r2SCANh gives ordered Mg0.75Zn0.25O in Pmmm, orthorhombic (biaxially strained by -2.4% in the (001) plane) a calculated Eg of 4.9 eV.

r²SCAN predicts that LuIrCoIn in F-43m, cubic has an atomic volume of 17 Å3/atom.

GGA-PBEsol gives Ru5Si in Cmmm, orthorhombic a ΔHf of 0.0 eV atom⁻¹.

LDA gives manganese disilicide (MnSi2) in P4/mmm, tetragonal a bulk elastic modulus of 196 GPa.

revTPSS predicts that CaPd2AsP3 in Imm2, orthorhombic (remark: doubtful: it includes the strain energy of another functional's geometry) has a mixing energy relative to CaPd2P4 and CaPd2As4 in the I4/mmm structure of 17.16 meV/atom.

r2SCAN+D3(BJ)-ATM gives Li2TiCl6 in R-3, rhombohedral a minimum optical phonon frequency ω_min at the Γ point (imaginary modes negative) of 97.02 cm^-1, a relative permittivity εr (electronic contribution, averaged over directions) of 3.603, a n∞ (orientational average) of 1.898 and a ne − no of -0.113.

HSE gives Zn3RhGa2 in Immm, orthorhombic a calculated Eg of 0.0 eV.

MS2 predicts that PtBiTe in Pmn21, orthorhombic (ε_[001] = +1.6%, uniaxial) has an electronic DOS in a window of about ±0.2 eV centered on the Fermi energy of 0.533 states/eV per atom.

r²SCAN predicts that Sb3AlN3As in Pm, monoclinic has an electronic DOS in a window of about ±0.2 eV centered on the Fermi energy of 0.227 states/eV per atom.

PET-MAD-S 1.6 (machine-learned potential) gives niobium monoarsenide (NbAs) in I41md, tetragonal (shear strain of +3.6% between the [100] and [001] directions) (remark: without LO-TO splitting) an ω_max(Γ) of 275 cm^-1. Experiment gives unstrained NbAs (non-centrosymmetric body-centred tetragonal (NbAs type), I41md) a highest zone-centre phonon of 268.2 cm⁻¹ (single crystal, 300 K, polarized micro-Raman).

r2SCAN+SOC gives VSn2Se4Te2 in C2/m (on the lattice of VPt2Se4Te2) a net spin moment of 0.2 μ_B/atom.

r2SCAN+D3(BJ) gives ZrTiPt2Si2 in P-4m2, tetragonal (biaxially strained by -1.6% in the (100) plane) (remark: without LO-TO splitting) an ω_max(Γ) of 380 cm^-1.

GGA-PBEsol predicts that InAl2N3 in Cc, monoclinic (lattice parameters set to GaAl2N3 values) has a minimum optical phonon frequency ω_min at the Γ point (imaginary modes negative) of 109.8 cm^-1, a relative permittivity εr (electronic contribution, averaged over directions) of 5.316 and a n∞ (orientational average) of 2.306.

PET-OMat-S (machine-learned potential) gives Ti3MoRu2 in P4/mmm, tetragonal a minimum optical phonon frequency ω_min at the Γ point (imaginary modes negative) of 94.57 cm^-1.

HSE gives Ga2Al2AsBi3 in P3m1 (on the lattice of Ga2Al2AsSb3) an electronic DOS in a window of about ±0.2 eV centered on the Fermi energy of 0.034 states/eV per atom.

GGA-PBEsol predicts that MgLaNi2P2 in P-3m1 (-1.5% biaxial strain in the (11-20) plane) (remark: without LO-TO splitting) has an ω_max(Γ) of 349 cm^-1.